Calculated properties

GaAl2P2N [#44]
functional: HSE06
E_form: -0.6 eV atom⁻¹

TaZr2 [#65]
functional: PBEsol
E_form: 0.2 eV atom⁻¹

Rb2H2Te [#15]
functional: AM05
remark: doubtful: it includes the strain energy of another functional's geometry
E_form: -0.6 eV atom⁻¹

InAl2P2Sb [#156]
functional: HSE06
remark: doubtful: it includes the strain energy of another functional's geometry
E_form: -0.4 eV atom⁻¹

Cu2ZnSnSe2S2 [#113], 2 + 2 superlattice
functional: PET-OMAD-S (machine-learned potential)
E_form: -0.4 eV atom⁻¹

Pb2CdS2Se [#156]
functional: PBEsol
E_form: -0.5 eV atom⁻¹

LaPdZn2Si [#107]
functional: optB88-vdW
E_form: -0.6 eV atom⁻¹

Ta2VC2 [#166]
functional: r²SCAN+D3(BJ)
E_form: -0.7 eV atom⁻¹

WSnS2Se2 [#160]
functional: HSE06
remark: doubtful: it includes the strain energy of another functional's geometry
E_form: -0.3 eV atom⁻¹

InGaSe2 [Cm]
functional: rSCAN
remark: doubtful: it includes the strain energy of another functional's geometry
E_form: -0.6 eV atom⁻¹

IrCuIn2 [#47]
functional: SOGGA
E_form: 0.0 eV atom⁻¹

CoTiO3 (cobalt titanate) [#148]
functional: LDA
remark: doubtful: it includes the strain energy of another functional's geometry
E_form: -2.4 eV atom⁻¹
experimental value: formation enthalpy -1208 kJ/mol, or -2.503 eV/atom (298 K, Kubaschewski's thermochemical tables)

La2NiZn [#160]
functional: HSE06
remark: doubtful: it relaxed to a cell whose proportions differ from the given one's by over 8%
E_form: -0.2 eV atom⁻¹

VRuGa [#107]
functional: MACE-MPA-0 (machine-learned potential)
E_form: -0.4 eV atom⁻¹

Hf2InN [R-3m]
functional: PBEsol
E_form: -1.1 eV atom⁻¹

ZrVW [#74]
functional: LDA
remark: doubtful: it includes the strain energy of another functional's geometry
E_form: -0.1 eV atom⁻¹

LiSrRhF6 [#149]
functional: r²SCAN+SOC
E_form: -2.9 eV atom⁻¹

CaZnPtGe2 [#119]
functional: PET-OMAD-S (machine-learned potential)
E_form: -0.6 eV atom⁻¹

TiVWN3 [P-6]
functional: MS-B86bl
E_form: -1.0 eV atom⁻¹

NbWMo2Si8 [Pmmm]
functional: r²SCAN+SOC
E_form: -0.4 eV atom⁻¹

Cs3F2I [P-3m1]
functional: r²SCAN
E_form: -2.5 eV atom⁻¹

Sc2InGaN4 [Cmmm]
functional: HSE06
remark: doubtful: it includes the strain energy of another functional's geometry
E_form: -1.0 eV atom⁻¹

CaCd2Zn2S5 [R3m]
functional: HSE06
E_form: -1.1 eV atom⁻¹

Ti3P [Pm-3n]
functional: r²SCAN+SOC
E_form: -0.6 eV atom⁻¹

Mg2CdZnS4 [#160]
functional: HSE06
E_form: -1.2 eV atom⁻¹

Ca2In4S5O3 [#8]
functional: r²SCAN+D3(BJ)-ATM
remark: doubtful: it includes the strain energy of another functional's geometry
E_form: -1.6 eV atom⁻¹

ZrCdGa2 [#123]
functional: PBEsol
E_form: -0.4 eV atom⁻¹

AgHg2GaTe4 [#121]
functional: HSE06
E_form: -0.3 eV atom⁻¹

InGa5P4As2 [#156]
functional: LDA
E_form: -0.3 eV atom⁻¹

PdO2F [#20]
functional: PBEsol
E_form: -0.5 eV atom⁻¹

HfSn3S3Se5 [P3m1]
functional: r²SCAN+rVV10
E_form: -0.8 eV atom⁻¹

TiNbSe4 [#164]
functional: rVV10
E_form: -0.9 eV atom⁻¹